Computed values

optB86b-vdW gives lutetium monoxide in P63/mmc (using the ScO cell parameters) (remark: doubtful) a Fermi velocity averaged over the Fermi surface of 4.142 10⁵ m/s.
r2SCAN+D3(BJ)-ATM predicts that MgCdHg2Se4 in Pm (remark: doubtful) has an average high-frequency dielectric constant of 7.482 and a zero-frequency electronic refractive index (directional average) of 2.735.
PET-OMAD-S+D3(BJ) (machine-learned potential) predicts that Cu2CdSnSe3Te in Cm has a lowest ω_opt(Γ) (< 0 if imaginary) of 38.53 cm⁻¹.
SevenNet-l3i5 (machine-learned potential) predicts that HgZnGe2Bi4 in I-4 (remark: without LO-TO splitting) has a highest-frequency Γ mode without LO–TO splitting of 154 cm⁻¹.
r2SCAN predicts that Nb4B2SnTe in P-6m2 (uniaxial strain ∥ [11-20]: +2.4%) has a V/N of 16.9 Å³ per atom.
PBEsol gives LaNiCuSi in P-6m2 an E_form of -0.54 eV/atom.
LDA gives hcp lithium a V/N of 19.0 Å³ per atom. Experimentally, it has a volume of 21.34 Å³/atom (78 K, diffraction).
PBEsol predicts that CaCo3B2 in P6/mmm has a mean density of states in a window of roughly ±0.2 eV centred on E_F of 0.370 states/eV per atom, a polycrystalline shear modulus in the Voigt-Reuss-Hill approximation of 121.4 GPa, a Hill Young's modulus E_H of 303.5 GPa, an elastic modulus C11 of 348.5 GPa, an elastic modulus C12 of 122.2 GPa and an elastic modulus C13 of 130.1 GPa.